Calculated properties

Within phonons alone in PBEsol, at 300 K, CaNi2As2 in I4/mmm is found to have an electron mean free path λ (300 K) of 5.4 nm.
Within HSE06, Ba3In2O6 in I4/mmm is found to have a computed bandgap energy of 2.1 eV. Measurements on it find a band gap of 2.8 eV (tetragonal, powder).
orthorhombic BeSiN₂ in Pna2₁ was studied in optB86b-vdW, where its net magnetization equals 0.0 Bohr magnetons per atom.
Li2MgSi in R-3m was studied in r²SCAN, where its ρ_calc equals 1.64 g/cc, its E_compound − E_competing phases equals 130 meV atom⁻¹, its E_coh equals 2.53 eV atom⁻¹ and its DOS(E_F) equals 0.20 per eV per atom.